According to MGGAC, Cu3Au-type MnPt₃ has a net moment of 1.19 μB/atom. Experimentally, MnPt3 (Pm-3m) has a net moment of 1.01 μB/atom (give or take 0.08, on a bulk sample).
According to BEEF-vdW, Hf2Zr2VMoNi2 in I4mm has a net moment of 0.21 μB/atom.
According to LDA+U, GaGdO₃ in R3̄c (constrained to the GdAlO₃ lattice) has a net moment of 1.40 μB/atom.
According to rVV10, S₃SeVW in P3m1 has a net moment of 0.14 μB/atom.